First-principles data

Q: What does optB86b-vdW give for HfZr2N3 (P-3m1) (remark: doubtful: it includes the strain energy of another functional's geometry)?
A: The heat of formation is -1.99 eV/atom.

Q: What does WC give for TaNbC2 (R-3m) (remark: doubtful: it includes the strain energy of another functional's geometry)?
A: The heat of formation is -0.71 eV/atom.

Task: estimate the AM05 result for V12FeCoNi2 (Fm-3).
Answer: heat of formation -0.19 eV/atom

Q: What does MACE-MPA-0+D3(BJ) (machine-learned potential) give for ordered In0.25Ga0.75Sb (P-43m)?
A: The heat of formation is -0.09 eV/atom.

Task: estimate the PET-OMAD-S (machine-learned potential) result for Ta3As2P (Cmcm).
Answer: heat of formation -0.62 eV/atom

Experiment gives MgCuAl2 (Cmcm) a formation enthalpy of -63.22 kJ/mol.
Q: What does DFT (r2SCAN) give for S-phase MgCuAl2?
A: The heat of formation is -0.20 eV/atom.

Q: What does SevenNet-l3i5 (machine-learned potential) give for Hf2Si3GeN8 (Cm)?
A: The heat of formation is -0.84 eV/atom.

In the lab, RbF (Fm-3m) shows a formation enthalpy of -549.3 kJ/mol (298 K).
Task: estimate the DFT (PBEsol) result for rubidium fluoride (Fm-3m) (remark: doubtful: it includes the strain energy of another functional's geometry).
Answer: heat of formation -2.86 eV/atom

Q: What does DFT (PBE) give for KH2P (P21/m)?
A: The heat of formation is -0.28 eV/atom.

Task: estimate the rVV10 result for Al3BN4 (P-6m2).
Answer: heat of formation -0.72 eV/atom

As measured, SrTiO3 (perovskite, Pm-3m) has a formation enthalpy of -397 kcal/mol, or -3.44 eV/atom (298 K).
Q: What does WC give for antiferrodistortive strontium titanate (remark: doubtful: it includes the strain energy of another functional's geometry)?
A: The heat of formation is -3.23 eV/atom.

Task: estimate the PW91 result for a freestanding sheet of ordered ZrTe1.5Se0.5 (remark: doubtful: it includes the strain energy of another functional's geometry).
Answer: heat of formation -1.01 eV/atom

Q: What does PET-MAD-S 1.6 (machine-learned potential) give for ScAl4InN6 (C2/m)?
A: The heat of formation is -1.23 eV/atom.

Q: What does DFT (LDA) give for ordered W0.5Mo0.5O3 (Pmn2_1) (remark: doubtful: it includes the strain energy of another functional's geometry)?
A: The heat of formation is -2.33 eV/atom.

Q: What does MS2 give for a sheet of HfZrVSe6 (remark: doubtful: it includes the strain energy of another functional's geometry)?
A: The heat of formation is -1.14 eV/atom.

Q: What does optB86b-vdW give for WHfS2Se2 (Pm) (remark: doubtful: it includes the strain energy of another functional's geometry)?
A: The heat of formation is -0.95 eV/atom.